Calculated properties

When In5Ti2 (P4/mbm) is calculated with DFT-r2SCAN, the DOS within ~0.4 eV of EF is 0.624 states/eV per atom.

We ran DFT-r2SCAN on Ge4SeTe3 (P2/c) and found that its minimum atomic pair distance r_min is 2.574 Å.

When Zn4TeSSe2 (Pm) is calculated with DFT-PBEsol, the volume per atom is 23 Å^3/atom.

We ran rVV10 on the neutral gold self-interstitial (Au_i) in Au3Pt2Y3 (P31m) (24-site supercell) and found that its DOS within ~0.4 eV of EF is 0.538 states/eV per atom.

We ran SevenNet-0 (machine-learned potential) on the neutral copper interstitial (Cu_i) in fluorite uranium(IV) oxide (24-atom supercell, O-rich conditions) and found that its ΔEf is 4.3 eV.

When Ga3NPAs (Imm2) is calculated with DFT-PBEsol (remark: without LO-TO splitting), the highest Γ-point phonon frequency is 456 cm⁻¹.

When a neutral vacancy on the sulfur sublattice (V_S) (site 1 of 2) in InZr2S4 (P2/m) (28-site supercell) is calculated with MS1, the DOS within ~0.4 eV of EF is 0.385 states/eV per atom.

We ran LDA+U on delafossite copper(I) gallium oxide and found that its calculated largest gap near EF is 1.256 eV and its calculated energy separation between the highest filled and lowest empty states is 1.256 eV. Measurements on it find a band gap of 2.55 eV (powder, optical absorption).